Calculated properties

At the GW (G0W0 from PBE) level, MgO₂Zn (P4̄m2, No. 115) shows a calculated smallest direct gap of 3.590 eV. As measured, MgO2Zn (alloy, P63mc) has a band gap of 4.5 eV (film).
At the DFT (r2SCAN) level, Cu₂GaO₄Sc (P3̄m1, No. 164) (+3% biaxial strain in the (0001) plane) shows a calculated smallest direct gap of 1.753 eV.
At the HSE06@PBE level, HfS3 (P21/m) shows a calculated smallest direct gap of 2.044 eV. Experimentally, HfS3 (monoclinic ZrSe3-type, P21/m) has a smallest direct gap of 2.3 eV (nanostructure, UV-vis-NIR absorption).
At the HSE06@PBE level, MgO₄Y₂ (I4/mmm, No. 139) shows a calculated smallest direct gap of 4.972 eV.
According to HSE06@PBE, O₃PbZr (Amm2, No. 38) (-2% biaxial strain in the (001) plane) has a calculated smallest direct gap of 4.137 eV.
At the mBJ level, C₂GeSi (P6̄m2, No. 187) (at 4 GPa) shows a calculated smallest direct gap of 0.519 eV.
According to r2SCAN+D3(BJ)-ATM, NbO₁₀TaV₂ (Pm, No. 6) (-1.2% biaxial strain in the (100) plane) has a calculated smallest direct gap of 2.369 eV.
At the revPBE level, Al4PAs3 (Pmm2) shows a calculated smallest direct gap of 1.524 eV.
At the hybrid DFT (HSE06) level, GeMg₂O₆Sn (R3, No. 146) shows a calculated smallest direct gap of 4.011 eV.
According to HSE06@PBE, sphalerite (SZn) (-1.5% biaxial strain in the (001) plane) has a calculated smallest direct gap of 3.201 eV. Experiment gives unstrained SZn (sphalerite, F-43m) a band gap of 3.6 eV (at Γ).
At the PBE+D3(BJ) level, IOY (P4/nmm, No. 129) shows a calculated smallest direct gap of 3.637 eV.
According to DFT (LDA), a sheet of Al2TeSe has a calculated smallest direct gap of 1.971 eV.